Calculated properties

crystal & symmetry & system & method & remark & result & experiment \\
\hline
NbTiMoS$_{6}$ & P3m1, #156 & ε$_{biax}$ = +2% in the (0001) plane & rVV10 & doubtful: the average over energy may be far from the value at the Fermi level itself, and can even change the other way & near-Fermi-level density of states (DOS, window half-width ≈ 0.2 eV) 0.569 states/eV per atom & - \\
CoPd & Pmma & - & PBEsol+SOC & - & near-Fermi-level density of states (DOS, window half-width ≈ 0.2 eV) 1.097 states/eV per atom; maximum site-projected spin moment 1.894 μ_B; largest orbital moment magnitude on any atom 0.088 μ_B & Co0.5Pd0.5 (alloy, Fm-3m): ordered moment 1.97 μB (for Co, magnetic diffuse neutron scattering) \\